First-principles data

Compound & Space group & Case & Method & Remark & Result & experiment \\
\hline
monoclinic Si2CGe & No. 8 & - & DFT-PBE & - & cell length a 11.50 Å; lattice constant b 3.442 Å; cell length c 6.226 Å; D_calc 3.849 g/cm³; avg. NN distance rNN 2.039 Å; β angle of the conventional unit cell 99.56 deg & - \\
trigonal PbSiP2 & No. 156 & 4 GPa & PBE+D3(BJ) & - & cell length a 3.626 Å; cell length c 8.074 Å; D_calc 5.367 g/cm³; avg. NN distance rNN 2.322 Å; shortest P–neighbor distance in the first coordination shell 2.188 Å; longest P bond length in the first coordination shell 2.297 Å & - \\
cubic GaAgCs2Cl6 & No. 225 & - & DFT-PBEsol & - & cell length a 10.14 Å; D_calc 4.176 g/cm³; avg. NN distance rNN 2.664 Å & - \\
tetragonal PbCs2GeI6 & No. 123 & 3 GPa & DFT-PBE & - & cell length a 5.963 Å; cell length c 11.85 Å; D_calc 5.150 g/cm³; avg. NN distance rNN 3.174 Å; shortest Ge–neighbor distance in the first coordination shell 2.849 Å; longest Ge bond length in the first coordination shell 2.982 Å & - \\
hexagonal InMo3Te3 & No. 176 & - & DFT-r2SCAN & - & cell length a 9.618 Å; cell length c 4.591 Å; D_calc 7.094 g/cm³; avg. NN distance rNN 2.854 Å; shortest Mo–neighbor distance in the first coordination shell 2.634 Å; longest Mo bond length in the first coordination shell 2.885 Å & a = 9.342 Å \\
monoclinic Cr2FeS2Se2 & No. 12 & +0.8% (001) biaxial strain & DFT-PBE & - & cell length a 12.76 Å; lattice constant b 3.520 Å; cell length c 6.171 Å; D_calc 5.151 g/cm³; avg. NN distance rNN 2.446 Å; shortest Se–neighbor distance in the first coordination shell 2.478 Å & - \\
cubic NiCo2Ta3B & No. 227 & - & DFT-PBE & - & cell length a 11.41 Å & - \\
orthorhombic PbZrO3 (lead zirconate) & No. 63 & [100] axis strained uniaxially by +2.4% & DFT-r2SCAN & - & cell length a 8.406 Å; lattice constant b 8.272 Å; cell length c 8.260 Å; D_calc 8.013 g/cm³; avg. NN distance rNN 2.197 Å; shortest Pb–neighbor distance in the first coordination shell 2.492 Å & unstrained PbZrO3 (Pbam): density 8.3 g/cm³ \\
orthorhombic InSc3N4 & No. 65 & - & DFT-PBE & - & cell length a 6.413 Å; lattice constant b 9.162 Å; cell length c 3.230 Å; D_calc 5.349 g/cm³; avg. NN distance rNN 2.252 Å; shortest In–neighbor distance in the first coordination shell 2.314 Å & - \\
orthorhombic SiC (silicon carbide) & No. 44 & - & DFT-PBE & - & cell length a 3.109 Å; lattice constant b 15.33 Å; cell length c 4.616 Å; D_calc 3.026 g/cm³; avg. NN distance rNN 1.781 Å; shortest C–neighbor distance in the first coordination shell 1.637 Å & SiC (hexagonal, P63mc): density 3.16 g/cm³ \\
tetragonal Ni2Co2RuSi10 & No. 107 & -2.25% (001) biaxial strain & DFT-PBEsol & - & cell length a 3.699 Å; cell length c 28.26 Å; D_calc 5.302 g/cm³; avg. NN distance rNN 2.298 Å; shortest Ni–neighbor distance in the first coordination shell 2.291 Å; longest Ni bond length in the first coordination shell 2.338 Å & - \\
Cr2F5 & C2/c & spins ferromagnetic & DFT-PBE & - & cell length a 8.090 Å; lattice constant b 7.506 Å; cell length c 7.208 Å; D_calc 3.534 g/cm³; avg. NN distance rNN 1.939 Å; β angle of the conventional unit cell 121.3 deg & Cr2F5 (C2/c): a = 7.773, b = 7.54, c = 7.44 Å (single crystal, 295 K, single-crystal diffraction, on the paper's own axes) \\
NaLiO8Cl2 & Amm2 & - & DFT-PBE & doubtful & cell length a 6.984 Å; cell length c 6.921 Å; longest Li bond length in the first coordination shell 2.427 Å & - \\
BaScFe2O5 & P4/nmm & - & PBE+U & - & cell length a 5.492 Å; cell length c 7.680 Å & - \\
B2 FeCo & No. 221 & - & DFT-PBEsol & - & cell length a 2.800 Å; D_calc 8.681 g/cm³; avg. NN distance rNN 2.425 Å & a = 2.857 Å (diffraction), density 8.2 g/cm³ (wairauite) \\
orthorhombic AlInN2 & No. 26 & +0.8% (001) biaxial strain & DFT-PBE & - & cell length a 3.348 Å; lattice constant b 5.863 Å; cell length c 5.398 Å; D_calc 5.322 g/cm³; avg. NN distance rNN 1.980 Å; shortest Al–neighbor distance in the first coordination shell 1.902 Å & - \\
orthorhombic Cr2MgCa2O7 & No. 36 & - & PBE+U & - & cell length a 19.28 Å; lattice constant b 5.181 Å; cell length c 5.384 Å & - \\
trigonal Ga2TeSe & No. 156 & -2.4% (0001) biaxial strain & PBE+D3(BJ) & - & cell length a 3.843 Å; cell length c 32.88 Å; D_calc 5.464 g/cm³; avg. NN distance rNN 2.502 Å; shortest Ga–neighbor distance in the first coordination shell 2.433 Å; longest Ga bond length in the first coordination shell 2.620 Å & - \\
rhombohedral HfTiCN & No. 166 & - & DFT-PBEsol & - & cell length a 3.129 Å; cell length c 30.44 Å; D_calc 9.740 g/cm³; avg. NN distance rNN 2.186 Å; shortest C–neighbor distance in the first coordination shell 2.185 Å; longest C bond length in the first coordination shell 2.227 Å & - \\
tetragonal Pt2NCl & No. 115 & -0.8% (001) biaxial strain & DFT-PBEsol & - & cell length a 3.013 Å; cell length c 6.563 Å; D_calc 12.25 g/cm³; avg. NN distance rNN 2.120 Å; shortest N–neighbor distance in the first coordination shell 2.002 Å; longest N bond length in the first coordination shell 2.002 Å & - \\
hexagonal Ti2LaCsS6 & No. 187 & 3 GPa & DFT-PBEsol & - & cell length a 6.457 Å; cell length c 5.584 Å; D_calc 4.612 g/cm³; avg. NN distance rNN 2.555 Å; shortest S–neighbor distance in the first coordination shell 2.378 Å; longest S bond length in the first coordination shell 2.400 Å & - \\
hexagonal Mn6PrGe4Si2 & No. 191 & - & DFT-PBE & - & cell length a 5.179 Å; cell length c 8.179 Å & - \\
AuCu5I6 & P3m1 & -1% biaxial strain in the (11-20) plane & DFT-PBEsol & - & cell length a 4.227 Å; cell length c 21.00 Å; D_calc 6.451 g/cm³; avg. NN distance rNN 2.586 Å; shortest Cu–neighbor distance in the first coordination shell 2.565 Å; longest Cu bond length in the first coordination shell 2.594 Å & - \\
monoclinic Ni3Ti5Li4O16 & No. 8 & - & PBE+U & - & cell length a 10.30 Å; lattice constant b 5.830 Å; cell length c 9.575 Å; β angle of the conventional unit cell 91.60 deg & - \\